[DFT (LDA)] MoGeSi (I4mm, No. 107), +4.5% axial strain along [110] at fixed cross-section (remark: doubtful): density of states N(E) averaged over approximately EF ± 0.2 eV = 0.153 states/eV per atom
[SevenNet-l3i5 (machine-learned potential)] In (Im3̄m, No. 229): cell volume per atom = 27.8 Å³ per atom [experimental value: In (I4/mmm): volume = 26.14 Å³/atom (diffraction)]
[DFT (LDA)] SnCu₂Ag (Pm, No. 6), -0.8% uniaxial strain parallel to [010]: density of states N(E) averaged over approximately EF ± 0.2 eV = 0.241 states/eV per atom, elastic strain energy = 0.186 meV atom⁻¹, uniaxial stress (+ tensile, − compressive) = -0.728 GPa
[DFT-PBEsol] CoSb₂ (Pa3̄, No. 205): ρ_calc = 8.543 g/cm3, nearest-neighbor distance averaged over all atoms = 2.542 angstrom, lattice parameter a = 6.172 angstrom, minimum distance from Co to any other atom = 2.542 angstrom [experimental value: CoSb2 (P21/c): density = 8.34 g/cm³ (300 K)]
[PET-MAD-S 1.6 (machine-learned potential)] Mg₃NF₃ (Pm3̄m, No. 221): cell volume per atom = 10.6 Å³ per atom [experimental value: volume = 10.71 Å³/atom (diffraction)]
[DFT-PBEsol] HfTi3Si4 (Pm), -1.5% biaxial strain in the (001) plane: density of states N(E) averaged over approximately EF ± 0.2 eV = 0.303 states/eV per atom
[Tersoff (force field)] SiO2 (P6222), +3% uniaxial strain along [0001]: elastic strain energy = 2.971 meV atom⁻¹, uniaxial stress (+ tensile, − compressive) = 2.286 GPa
[LDA (VWN)] ordered MoS₁.₅Se₀.₅ (P3m1, No. 156): hole eff. mass (directional harmonic avg.) = 0.838 m_e
[DFT-PBEsol] InGaN2 (P3m1) (remark: without LO-TO splitting): maximum zone-center phonon frequency (no LO-TO splitting) = 646 cm-1
[SevenNet-l3i5+D3(BJ) (machine-learned potential)] ordered Hf₀.₅Ti₀.₅SiN₂O (P1, No. 1): formation energy per atom = -1.83 eV/atom
[PW91] GaAlP2 (P3m1), at 1.5 GPa: cell volume per atom = 20.7 Å³ per atom
[AM05] defect chalcopyrite Ga₂ZnS₄, -2% equibiaxial strain in (001): theoretical E_gap = 2.44 eV